r2SCAN+U run on CaCr₂O₄ spinel finished: V/N = 11.7 A^3/atom [measured: CaCr2O4 (Pmmn): volume = 11.79 Å³/atom (diffraction)]